{"formula": "6H-SiC", "sg": "P63mc", "case": "started as P63mc", "measured": "SiC (cubic, F-43m): smallest direct gap 6.0 eV (300 K)", "xc": "PBE0@PBE", "theoretical minimum direct energy gap [eV]": 4.833}
{"formula": "ScBN2", "sg": "P-6m2, hexagonal", "xc": "r2SCAN+rVV10", "cell volume per atom [A^3/atom]": 14.6}
{"formula": "Eu3MnTa2O9", "sg": "P-3m1", "xc": "PBE+U", "largest on-site spin moment [Bohr magnetons]": 6.740}
{"formula": "Ge3N4", "sg": "Fd-3m", "case": "on the lattice of Si3N4", "xc": "GLLB-SC", "directional harmonic mean hole mass ⟨1/mh*⟩⁻¹ [mₑ]": 0.911}
{"formula": "Ru2CoNi", "sg": "Pmmm", "xc": "PBE", "DOS within ~0.2 eV of EF [states/eV per atom]": 1.282, "average band velocity magnitude at EF [10⁵ m/s]": 3.371, "spin polarisation of the electronic states near the Fermi level [%]": -6.50, "largest on-site spin moment [Bohr magnetons]": 1.194}
{"formula": "BiSbSe3", "sg": "R3m, rhombohedral", "xc": "PBE+D3(BJ)", "lowest zone-centre optic mode frequency (negative when imaginary) [cm^-1]": 48.77}
{"formula": "In5AlP6", "sg": "P-4m2, tetragonal", "xc": "MACE-MPA-0 (machine-learned potential)", "bulk modulus K [GPa]": 73}
{"formula": "NiAs-type SnCu", "sg": "P63/mmc", "xc": "PBEsol", "basal-plane ρλ [10⁻¹⁶ Ω m²]": 8.404, "ρλ along the c-axis [10⁻¹⁶ Ω m²]": 9.985}
{"formula": "Cr3B4", "sg": "Immm, orthorhombic", "case": "(100) biaxial strain, ε = +1.5%", "xc": "PBEsol", "longest B–X distance (X = first-shell neighbor) [Å]": 1.768, "out-of-plane strain ε⊥ for the (100) orientation [%]": -1.008}
{"formula": "CoCu4", "sg": "P-1", "xc": "PBEsol", "net spin moment [Bohr magnetons per atom]": 0.00}
{"formula": "Ba2LaAg3O6", "sg": "P4/mmm, tetragonal", "xc": "PBEsol", "unit-cell edge length a [Å]": 4.093, "lattice parameter c [Å]": 12.35, "ρ [g/cm³]": 6.689, "mean NN distance [Å]": 2.229}
{"formula": "MgZnO2", "sg": "P3m1, trigonal", "xc": "PBEsol+D3", "remark": "doubtful: it includes the strain energy of another functional's geometry", "E_form [eV atom⁻¹]": -2.09}
{"formula": "HgZn5O6", "sg": "P3m1, trigonal", "xc": "LDA", "remark": "doubtful: it includes the strain energy of another functional's geometry", "E_form [eV atom⁻¹]": -1.57}
{"formula": "rock-salt TiN", "sg": "Fm-3m", "xc": "PBE", "DOS within ~0.2 eV of EF [states/eV per atom]": 0.408, "average band velocity magnitude at EF [10⁵ m/s]": 7.234}
{"formula": "HfPtS4", "sg": "P-4m2, tetragonal", "xc": "SevenNet-0 (machine-learned potential)", "remark": "without LO-TO splitting", "highest Γ-point phonon frequency [cm^-1]": 333}
{"formula": "CrTe2", "sg": "Pa-3", "case": "spins alternating (001) planes", "xc": "revPBE", "theoretical electronic band gap [eV]": 0.00}
{"formula": "graphite (C)", "sg": "P63/mmc, hexagonal", "case": "-2.4% (0001) biaxial strain, out-of-plane dimension fixed", "measured": "unstrained C (graphite, P63/mmc): highest zone-centre phonon 1587 cm⁻¹ (single crystal, E1u mode, infrared-active)", "xc": "LDA", "remark": "without LO-TO splitting", "highest Γ-point phonon frequency [cm^-1]": 1759}
{"formula": "ZrTiO4", "sg": "Pmn21, orthorhombic", "case": "(001) biaxial strain, ε = -1.5%", "xc": "rigid-ion Morse (force field)", "cell volume per atom [A^3/atom]": 11.5}
{"formula": "ScAlN2", "sg": "P4/mmm, tetragonal", "case": "(001) biaxial strain, ε = -2%", "xc": "r2SCAN0", "theoretical minimum direct energy gap [eV]": 2.829}
{"formula": "Ag", "sg": "Im-3m", "measured": "Ag (Fm-3m): volume 16.87 Å³/atom (diffraction)", "xc": "MACE-MPA-0 (machine-learned potential)", "cell volume per atom [A^3/atom]": 18.3}
{"formula": "W4Se5Te3", "sg": "P3m1, trigonal", "xc": "PBE", "directional harmonic mean hole mass ⟨1/mh*⟩⁻¹ [mₑ]": 1.152}
{"formula": "Cd3ZnSe4", "sg": "P3m1, trigonal", "case": "-2.25% (0001) biaxial strain, out-of-plane dimension fixed", "xc": "PBE+D3(BJ)", "directional harmonic mean hole mass ⟨1/mh*⟩⁻¹ [mₑ]": 0.214}
{"formula": "NbMo3S8", "sg": "P-6m2, hexagonal", "case": "uniaxial strain ∥ [0001]: -1.5%", "xc": "LDA", "cell volume per atom [A^3/atom]": 16.9}
{"formula": "LiInS2", "sg": "I-42d, tetragonal", "case": "with the lattice vectors of LiInSe2", "xc": "PBE+D3(BJ)", "CBM effective mass [mₑ]": 0.30}